crystal; symmetry; system; method; remark; result; observed
GeBiSbTe4; C2/m; -; HSE06@PBE; -; calculated bandgap energy 0.6 eV; GeBiSbTe4 (trigonal, R-3m): band gap 0.2 eV
Al3GaH12; R-3m; -; DFT-PBE; -; "mass density 1.419 g/cc; ⟨d_NN⟩ 1.731 Å; unit-cell parameter a 6.442 Å; c-axis lattice parameter 15.90 Å; mean interatomic distance between aluminum and its 6 nearest neighbouring atoms 1.730 Å"; -
SnSi4C3Ge2; P3m1; -; vdW-DF-C09; -; DOS within ~0.4 eV of E_F 0.159 states/eV per atom; -
TaMo3S6Te2; P-6m2; neutral Ta-on-Mo antisite (next to 6 Te), 36-atom cell, from the pure elements; DFT (LDA); doubtful: it includes the strain energy of another functional's geometry; E_form 0.0 eV; -
wurtzite GaP; P6_3mc; -; DFT-PBEsol; -; "unit-cell parameter a 3.831 Å; c-axis lattice parameter 6.316 Å; mass density 4.165 g/cc; ⟨d_NN⟩ 2.351 Å; shortest nearest-neighbor distance 2.351 Å"; "GaP (P63mc): a = 3.839, c = 6.34 Å (nanostructure, powder X-ray diffraction); GaP (cubic -43m, F-43m): density 4130 kg/m³"
Zn3S2Se; Imm2; Al substituting for Zn (next to 2 S and 2 Se), 1 in 15; DFT-PBE; -; "calculated maximum bandgap in the neighbourhood of the Fermi energy 1.765 eV; calculated E_gap (HOMO-LUMO) 0.000 eV"; -
Ti2CuAl3(010) surface; Cm; 5.8 Å slab; DFT (r2SCAN); doubtful: it includes the strain energy of another functional's geometry; γ_surf 1.9 J/m2; -
Bi2O2Se; I4/mmm; -; DFT-PBE; -; "polycrystalline shear modulus in the Voigt-Reuss-Hill approximation 23.67 GPa; Young's modulus (Voigt–Reuss–Hill average) 64.39 GPa; C11 148.2 GPa; C12 67.72 GPa; C13 39.56 GPa; C33 113.8 GPa"; Young's modulus 59.9 GPa
AsBr3Sr3; Pm-3m; neutral antisite Br on the As sublattice, 28 atoms/cell; DFT (r2SCAN); doubtful; "net magnetic moment of the simulation cell (spin only) 0.122 μ_B; max. atomic spin moment m_s 0.003 μ_B"; -
Ba3Zr2O7; I4/mmm; As substituting for O (site 2 of 3), 14.3% As; DFT-PBE; doubtful; "net magnetic moment of the simulation cell (spin only) 0.014 μ_B; max. atomic spin moment m_s 0.006 μ_B"; -
Co3PdSi4; R3; aluminum incorporated on the cobalt sublattice (AlCo), sublattice concentration 1/12; DFT-PBEsol; -; "unit-cell parameter a 6.389 Å; c-axis lattice parameter 7.934 Å; average of the 13 shortest interatomic distances from the doping site 2.624 Å; ΔV/V (per-atom volumes) 2.316 %"; -
Zr2Au; I4/mmm; -; DFT-PBE; -; DOS within ~0.4 eV of E_F 0.689 states/eV per atom; -
R8 Ge; R-3; (0001) biaxial strain, ε_∥ = +2.4%; DFT (LDA); -; DOS within ~0.4 eV of E_F 0.204 states/eV per atom; -
FeCu; P4/mmm; -; LDA (VWN); -; "DOS within ~0.2 eV of E_F 1.032 states/eV per atom; mean Fermi velocity ⟨v_F⟩ 3.465 10⁵ m/s; spin polarization P close to the Fermi level -56.31 %; max. atomic spin moment m_s 2.341 μ_B"; Fe0.5Cu0.5 (alloy, Fm-3m): ordered moment 2.35 μB (for Fe, low-temperature saturation magnetization)
GaInO3(0001) surface; R-3; 4.7 Å slab; DFT-PBEsol; -; valence band maximum below the vacuum level 5.3 eV; -
fergusonite YNbO4; C2/c; neutral yttrium vacancy (VY), supercell of 24 atoms; LAK; -; "net magnetic moment of the simulation cell (spin only) 3 μ_B; max. atomic spin moment m_s 0.494 μ_B"; -